How well do first-principles methods describe Cr2UO6 (P-31m)?

Volume: calculated: r2SCAN meta-GGA 11.09 Å³/atom; r²SCAN+rVV10 11.01 Å³/atom; r²SCAN+U 11.15 Å³/atom | lab: 11.07 Å³/atom (diffraction)